First-principles data

Task: estimate the DFT (PBEsol) result for the B2 NiAl(110) surface (Pm-3m) (10.2 Å thick layer) (remark: doubtful: it includes the strain energy of another functional's geometry).
Answer: surface energy per unit area 1.9 J m⁻²

Task: estimate the DFT (LDA) result for a W-for-Ta substitution (W_Ta) (site 2 of 2) in monoclinic LaYTa2O8 (P2) (site fraction 1/4).
Answer: a 5.168 angstrom, cell parameter along the b axis 5.512 angstrom, cell length c 5.318 angstrom, average distance from the dopant site to its 6 nearest neighbors 1.996 angstrom and atomic volume change ΔΩ/Ω0 -0.125 %

Task: estimate the PBE+D3(BJ) result for a neutral Bi vacancy (V_Bi) (next to 6 Se) in laitakarite (Bi4Se3) (28-atom host supercell).
Answer: mean outward relaxation of the nearest neighbours around the defect 0.067 angstrom and maximum atomic displacement in the host lattice 0.243 angstrom

Q: What does DFT (PBE) give for trigonal Ta2VC3 (P-3m1)?
A: The formation energy from the elements is -0.6 eV atom⁻¹.

Task: estimate the DFT (r2SCAN) result for the C16 Zr2Ni(101) surface (I4/mcm) (8.0 Å thick layer).
Answer: N(E) within ~0.2 eV of EF 1.147 states/eV per atom

Q: What does revPBE give for the (110) surface of zinc-blende GaP (F-43m) (5.8 Å film)?
A: The ionization potential (IP) is 5.4 eV.
In experiments on it, the ionisation energy is 5.95 eV ((110) face).

Q: What does DFT (PBEsol) give for a Mo-for-Nb substitution (Mo_Nb) in triclinic KLi4NbO5 (P-1) (site fraction 1/4) (remark: doubtful)?
A: The maximum local spin moment is 0.401 μ_B.

Q: What does PET-OMat-S+D3(BJ) (machine-learned potential) give for a Pt-for-Ni substitution (Pt_Ni) in cubic NiCu2 (Fm-3m) (site fraction 1/8)?
A: The energy of substitution is -0.3 eV.

Q: What does DFT (LDA) give for neutral B on the Ga site (B_Ga) in trigonal GaBN2 (P3m1) (36-atom simulation cell, with respect to the elemental phases) (remark: doubtful: it includes the strain energy of another functional's geometry)?
A: The E_form is -1.5 eV.

Task: estimate the DFT (PBE) result for Mg2SnSiN4 (Pc) (remark: doubtful: it includes the strain energy of another functional's geometry).
Answer: formation energy from the elements -0.6 eV atom⁻¹

Q: What does DFT (PBE) give for the tetragonal WGeSi(110) surface (I4mm) (9.3 Å thick layer)?
A: The surface energy per unit area is 1.9 J m⁻².

Q: What does DFT (r2SCAN) give for a Ba-for-Sr substitution (Ba_Sr) in beta-SrSi2 (site fraction 1/10)?
A: The energy of substitution is 0.2 eV.

Task: estimate the HSEsol result for the trigonal ordered InAs0.5Sb0.5(11-20) surface (P3m1) (9.1 Å thick layer).
Answer: calculated direct gap Eg,dir 1.374 eV
Experiment gives InAs0.5Sb0.5 (alloy, zinc blende, F-43m) a band gap of 0.11 eV (film, 5 K, magneto-infrared transmission).

Q: What does hybrid DFT (HSE06) give for rocksalt CaSe (Fm-3m)?
A: The calculated Eg is 3.1 eV.
When it is measured, the band gap is 3.85 eV (NaCl structure, 2 K, indirect, X-Gamma).

Q: What does MACE-MPA-0 (machine-learned potential) give for a neutral Ti vacancy (V_Ti) (next to 12 Co, 2 Nb and 2 Ti) in orthorhombic Ti2NbWCo8 (Pmm2) (24-atom simulation cell, with respect to the elemental phases)?
A: The E_form is 3.1 eV.

Task: estimate the DFT (PBEsol) result for 1T-PdSe2.
Answer: N(E) within ~0.4 eV of EF 0.391 states/eV per atom